Calculated properties

1. TaNb₂Fe₉ intermetallic (No. 186): PBE a-axis lattice constant 4.773 angstrom, unit-cell parameter c 15.58 angstrom
2. InGaO₃ (indium gallium oxide) (No. 155), -0.5% (11-20) biaxial strain: PBE a-axis lattice constant 5.331 angstrom, unit-cell parameter c 14.05 angstrom, theoretical density 6.669 g/cm^3, mean nearest-neighbour distance 2.050 angstrom, minimum first-shell distance around Ga 1.997 angstrom, longest Ga–neighbour distance in the first coordination sphere 2.103 angstrom
3. VNbN2 (P3m1): PBE a-axis lattice constant 3.106 angstrom, unit-cell parameter c 5.727 angstrom, theoretical density 5.962 g/cm^3, mean nearest-neighbour distance 1.908 angstrom, minimum first-shell distance around Nb 2.019 angstrom, longest Nb–neighbour distance in the first coordination sphere 2.122 angstrom
4. FePO₃ (No. 160), -1.5% (0001) biaxial strain: PBEsol a-axis lattice constant 5.352 angstrom, unit-cell parameter c 7.478 angstrom, theoretical density 3.620 g/cm^3, mean nearest-neighbour distance 1.701 angstrom, minimum first-shell distance around Fe 1.887 angstrom, longest Fe–neighbour distance in the first coordination sphere 1.887 angstrom
5. Nb₂MnP (niobium manganese phosphide) (No. 82): PBE a-axis lattice constant 9.794 angstrom, unit-cell parameter c 4.955 angstrom
6. calcium carbodiimide (No. 166): PBE a-axis lattice constant 3.722 angstrom, unit-cell parameter c 14.87 angstrom, theoretical density 2.237 g/cm^3, mean nearest-neighbour distance 1.548 angstrom, minimum first-shell distance around C 1.237 angstrom, longest C–neighbour distance in the first coordination sphere 1.237 angstrom; vs experimental value: a = 3.67, c = 14.85 Å (CsCl2I type), density 2.29 g/cm³ (given as specific gravity)
7. SnGeBiSb3Te8 (Pm): r2SCAN a-axis lattice constant 7.489 angstrom, b-axis length 4.344 angstrom, unit-cell parameter c 14.18 angstrom, theoretical density 6.550 g/cm^3, mean nearest-neighbour distance 2.930 angstrom, angle β between the conventional lattice vectors a and c 101.0 deg
8. beta-LaSc3B4O12 (R32): PBEsol a-axis lattice constant 9.822 angstrom, unit-cell parameter c 7.921 angstrom, theoretical density 3.832 g/cm^3, mean nearest-neighbour distance 1.535 angstrom, minimum first-shell distance around O 1.377 angstrom, longest O–neighbour distance in the first coordination sphere 1.384 angstrom; vs experimental value: LaSc3B4O12 (phase not stated): density 3.8 g/cm³ (single crystal)
9. BaCaF₂Cl₂ (No. 166): PBE a-axis lattice constant 4.186 angstrom, unit-cell parameter c 29.54 angstrom, theoretical density 3.182 g/cm^3, mean nearest-neighbour distance 2.753 angstrom
10. Fe₁₄CoNi intermetallic (No. 65), +1% (001) biaxial strain: PBEsol a-axis lattice constant 5.648 angstrom, b-axis length 8.003 angstrom, unit-cell parameter c 7.854 angstrom, theoretical density 8.414 g/cm^3, mean nearest-neighbour distance 2.413 angstrom, minimum first-shell distance around Co 2.403 angstrom
11. W3HfS8 (P-6m2), -3% biaxial strain in the (0001) plane: PBE+D3(BJ) a-axis lattice constant 3.137 angstrom, unit-cell parameter c 24.40 angstrom, theoretical density 7.875 g/cm^3, mean nearest-neighbour distance 2.419 angstrom, minimum first-shell distance around Hf 2.466 angstrom, longest Hf–neighbour distance in the first coordination sphere 2.466 angstrom
12. YIn₂N₃ (yttrium indium nitride) (No. 15): r2SCAN a-axis lattice constant 5.745 angstrom, b-axis length 10.13 angstrom, unit-cell parameter c 5.806 angstrom, theoretical density 7.471 g/cm^3, mean nearest-neighbour distance 2.320 angstrom, angle β between the conventional lattice vectors a and c 108.4 deg
13. ordered In₀.₅Ga₀.₅N (No. 156), under uniaxial strain of +1% in the [0001] direction: PBEsol a-axis lattice constant 3.343 angstrom, unit-cell parameter c 11.10 angstrom, theoretical density 6.573 g/cm^3, mean nearest-neighbour distance 2.014 angstrom, minimum first-shell distance around N 1.934 angstrom, longest N–neighbour distance in the first coordination sphere 2.178 angstrom
14. ZrPtS₄ (zirconium platinum sulfide) (No. 12): r²SCAN+rVV10 a-axis lattice constant 12.87 angstrom, b-axis length 3.604 angstrom, unit-cell parameter c 5.950 angstrom, theoretical density 5.445 g/cm^3, mean nearest-neighbour distance 2.447 angstrom, angle β between the conventional lattice vectors a and c 113.6 deg
15. Tl₁₄Fe₂O₉ (thallium iron oxide) (No. 143): PBE+U a-axis lattice constant 9.134 angstrom, unit-cell parameter c 8.172 angstrom
16. ordered Cd₀.₂₅Zn₀.₇₅O (No. 123): PBEsol a-axis lattice constant 3.128 angstrom, unit-cell parameter c 8.696 angstrom, theoretical density 7.269 g/cm^3, mean nearest-neighbour distance 2.089 angstrom
17. Sm₂Co₁₂P₇ (samarium cobalt phosphide) (No. 174): PBE a-axis lattice constant 9.048 angstrom, unit-cell parameter c 3.611 angstrom
18. rock-salt BaSe (Fm-3m), at 2 GPa: PBEsol a-axis lattice constant 6.453 angstrom, theoretical density 5.347 g/cm^3, mean nearest-neighbour distance 3.226 angstrom, minimum first-shell distance around Se 3.226 angstrom, longest Se–neighbour distance in the first coordination sphere 3.226 angstrom, change in cell volume -4.376 %; vs experimental value: BaSe (B1, Fm-3m) at ambient pressure: density 5.02 g/cm³; BaSe (rocksalt, Fm-3m) at ambient pressure: a = 6.616 Å
19. Fe₃Co₂Ni intermetallic (No. 164), +2.25% (0001) biaxial strain: PBEsol a-axis lattice constant 4.045 angstrom, unit-cell parameter c 4.785 angstrom, theoretical density 8.426 g/cm^3, mean nearest-neighbour distance 2.390 angstrom, minimum first-shell distance around Ni 2.392 angstrom, longest Ni–neighbour distance in the first coordination sphere 2.475 angstrom
20. Heusler LiAg₂Sn: PBEsol a-axis lattice constant 6.550 angstrom, theoretical density 8.070 g/cm^3, mean nearest-neighbour distance 2.836 angstrom; vs experimental value: a = 6.592 Å (X-ray diffraction)
21. Ta₂WCN₂ (No. 38): PBE a-axis lattice constant 2.903 angstrom, b-axis length 9.186 angstrom, unit-cell parameter c 5.189 angstrom, theoretical density 14.06 g/cm^3, mean nearest-neighbour distance 2.071 angstrom, minimum first-shell distance around Ta 2.182 angstrom
22. lithium metagermanate (No. 36): PBEsol a-axis lattice constant 9.612 angstrom, b-axis length 5.464 angstrom, unit-cell parameter c 4.855 angstrom, theoretical density 3.504 g/cm^3, mean nearest-neighbour distance 1.809 angstrom, minimum first-shell distance around Li 1.929 angstrom; vs experimental value: a = 9.634, b = 5.481, c = 4.843 Å (diffraction, on the paper's own axes), density 3.53 g/cm³ (orthorhombic)
23. TaWMo6 (Pm): PBEsol a-axis lattice constant 2.732 angstrom, b-axis length 4.459 angstrom, unit-cell parameter c 10.32 angstrom, theoretical density 12.47 g/cm^3, mean nearest-neighbour distance 2.700 angstrom, angle β between the conventional lattice vectors a and c 94.81 deg
24. ordered W₀.₅Mo₀.₅N (No. 25), under uniaxial strain of +1.5% in the [100] direction: r2SCAN a-axis lattice constant 2.903 angstrom, b-axis length 2.858 angstrom, unit-cell parameter c 4.955 angstrom, theoretical density 12.43 g/cm^3, mean nearest-neighbour distance 2.173 angstrom, minimum first-shell distance around Mo 2.193 angstrom